First-principles data

formula; symmetry; measured; method; atomic volume [Å^3/atom]
orthorhombic silicon(IV) oxide (SiO₂); No. 33; SiO2 (P3221): volume = 12.55 Å³/atom (diffraction); PBEsol; 15